Task: estimate the DFT-PBE result for Pd<sub>4</sub>Ga (No. 87).
Answer: mass per unit volume 10.88 g/cc, E<sub>compound</sub> − E<sub>competing</sub> phases 23 meV atom⁻¹, cohesive energy E<sub>c</sub> 3.87 eV/atom and total DOS at the Fermi energy 0.48 per eV per atom

Task: estimate the DFT-r2SCAN result for Sr<sub>3</sub>GeO (No. 62).
Answer: V/N 25.8 Å³/atom
In experiments on it, the volume is 25.73 Å³/atom (diffraction).

Q: What does r²SCAN+rVV10 give for La<sub>3</sub>NbS<sub>6</sub> (No. 167)?
A: The V/N is 22.6 Å³/atom.

Task: estimate the DFT-r2SCAN result for ZrPdGe (Pnma).
Answer: total magnetic moment per atom 0.00 μB/atom

Task: estimate the r²SCAN with independent particles and HSE06's gap, at 589 nm result for LuMoO4(OH) (P21/c) (gap: HSE06, wavelength: 589, thickness: 500).
Answer: refractive index at 589 nm (for photon energies below the direct gap) 2.09 and optical birefringence at λ = 589 nm (provided ħω is below the direct bandgap) 0.066

Q: What does r²SCAN+U give for Rb2NiVCl6 (No. 225)?
A: The maximum local magnetic moment is 2.56 μ_B, the μ_0M_s is 0.24 T and the lowest energy among non-FM spin configurations, referenced to FM is 11 meV per magnetic atom.

Task: estimate the DFT-r2SCAN result for ZrNiRu<sub>2</sub>B<sub>2</sub> (No. 65).
Answer: theoretical band gap E<sub>g</sub> 0.00 eV

Q: What does DFT-r2SCAN give for VF<sub>3</sub> (No. 227)?
A: The mass per unit volume is 2.58 g/cc.
Experiment gives VF3 (R-3c) a density of 3.36 g/cm³ (293 K, pyknometry).

Task: estimate the DFT-r2SCAN result for BiNbO<sub>4</sub> (No. 30).
Answer: V/N 13.7 Å³/atom
As measured, BiNbO4 (P-1) has a volume of 13.55 Å³/atom (diffraction).

Task: estimate the DFT-r2SCAN result for AgPd2F6 (P42/mnm).
Answer: mass per unit volume 5.65 g/cc, cohesive energy E<sub>c</sub> 3.20 eV/atom and total DOS at the Fermi energy 0.216 per eV per atom

Task: estimate the r²SCAN+rVV10 result for PbAu<sub>2</sub>O<sub>2</sub> (No. 15).
Answer: total magnetic moment per atom 0.00 μB/atom

Q: What does r²SCAN+rVV10 give for CsBaBi (No. 216)?
A: The mass per unit volume is 4.92 g/cc, the E<sub>compound</sub> − E<sub>competing</sub> phases is 166 meV atom⁻¹ and the cohesive energy E<sub>c</sub> is 2.62 eV/atom.

Task: estimate the r²SCAN+rVV10 result for Cs2ThBi2 (Ibam).
Answer: V/N 54.3 Å³/atom

Q: What does r²SCAN+D4 give for S<sub>2</sub>O<sub>3</sub>Cl<sub>4</sub> (No. 2)?
A: The enthalpy of formation is -0.67 eV/atom.

Q: What does HSEsol give for CuPt-ordered InGaP2 (R3m)?
A: The V/N is 22.4 Å³/atom.

Task: estimate the DFT-r2SCAN result for monoclinic Rb<sub>2</sub>MoO<sub>4</sub>.
Answer: total magnetic moment per atom 0.00 μB/atom

Q: What does r²SCAN+U give for Ba<sub>2</sub>NiPoO<sub>6</sub> (No. 12)?
A: The enthalpy of formation is -1.97 eV/atom.

Task: estimate the PBEsol+DMFT at 600 K result for FeTi<sub>2</sub>VO<sub>7</sub> (No. 2) (double counting: following, kelvin: 600).
Answer: share of the density of states projected onto magnetic ions at the poorer edge of that gap 69 %

Q: What does DFT-PBE give for CaAuSb (No. 216)?
A: The total magnetic moment per atom is 0.00 μB/atom.

Task: estimate the r²SCANh result for La2NCl2F (Ibam).
Answer: enthalpy of formation -3.00 eV/atom

Task: estimate the DFT-r2SCAN result for LuBiF<sub>6</sub> (No. 174).
Answer: total magnetic moment per atom 0.00 μB/atom

Q: What does r²SCAN+rVV10 give for Cs<sub>2</sub>PdGeCl<sub>6</sub> (No. 225)?
A: The theoretical E<sub>g</sub>^dir is 0.10 eV.

Task: estimate the r²SCAN+U result for RbFeF4 (P-6m2).
Answer: V/N 24.9 Å³/atom
When RbFeF4 (Pbcm) is measured, the volume is 15.10 Å³/atom (diffraction).

Task: estimate the r²SCAN+rVV10 result for As<sub>2</sub>O<sub>3</sub> (No. 43).
Answer: total magnetic moment per atom 0.00 μB/atom